Calculated properties

r²SCAN+rVV10 run on AuLi10N3 [P-6m2] finished: heat of formation = -0.4 eV/atom
r²SCAN+U run on lithium metatitanate (Li2TiO3) [C2/c] finished: harmonic volumetric heat capacity at 298 K (r2SCAN+U) = 3.53 MJ/(m³·K)
HSE06 run on spinel GeSi2N4 finished: volume per atom = 9 Å3/atom
PBE run on GaNiSi [F-43m] finished: volume per atom = 14 Å3/atom
r2SCAN run on InAsF6 [R-3] finished: net magnetic moment μ = 0.0 μB/atom
r2SCAN run on Bi12PoO20 [I23] finished: calculated density = 9.16 g cm⁻³, formation energy with respect to competing phases = 23 meV atom⁻¹, atomisation energy per atom = 3.86 eV/atom
r²SCAN+rVV10 run on ThYb [Pm-3m] finished: calculated band gap Eg = 0.0 eV
r2SCAN run on InLaBa2O5 [Pna2_1] finished: calculated band gap Eg = 3.2 eV
BEEF-vdW run on B2 CdYb finished: heat of formation = -0.3 eV/atom
r2SCAN run on potassium iodate (KIO3) [P2_12_12_1] finished: net magnetic moment μ = 0.0 μB/atom
r²SCAN+rVV10 run on Cs2AlBS4 [P2/c] finished: net magnetic moment μ = 0.0 μB/atom
r2SCAN run on Ti2NbSb [P42/mmc] finished: net magnetic moment μ = 0.4 μB/atom
PBEsol run on ZnMgLa [P-62m] finished: heat of formation = -0.2 eV/atom
r²SCAN+rVV10 run on Rb3SeS2 [P-62m] finished: heat of formation = -1.1 eV/atom
PBEsol with the coupling to phonons run on LaBeSi [P63/mmc] finished: linear specific heat coefficient = 9.91 mJ/(mol K²)
PBEsol run on PtLi3Si [R3m] finished: heat of formation = -0.6 eV/atom
r²SCAN+rVV10 run on Cs2SrCdBr6 [I4/m] (remark: with a line 91% as strong at 77 cm⁻¹) finished: strongest Raman mode frequency = 175 cm-1
r²SCAN+rVV10 run on MoLi4O5 [P-1] finished: volume per atom = 9 Å3/atom [lab value: volume = 8.91 Å³/atom (diffraction)]
PBE, for the best-conducting or the mean polarisation run on In6AcBa [Fm-3m], wavelength: 633, thickness: 10 finished: lowest plasmon energy ħω_p (highest-conductivity or averaged polarization) = 10.43 eV
r²SCAN+rVV10 run on Ni6HgIn5 [Pmm2] finished: volume per atom = 17 Å3/atom
r²SCAN, of the electrons alone, at long wavelengths run on OsAsP [Pmn2_1] finished: refractive index = 4.130, birefringence = 0.508
r2SCAN run on Tl3Cu3Ta2S8 [C2] finished: volume per atom = 25 Å3/atom
r2SCAN run on Ba5Zn44P10 [Cmmm] finished: calculated density = 6.33 g cm⁻³, formation energy with respect to competing phases = 57 meV atom⁻¹, atomisation energy per atom = 2.15 eV/atom, density of states at the Fermi level = 0.20 per eV per atom
HSE06 run on ordered Na1.5Li0.5TiO3 [C2/c] finished: calculated band gap Eg = 5.0 eV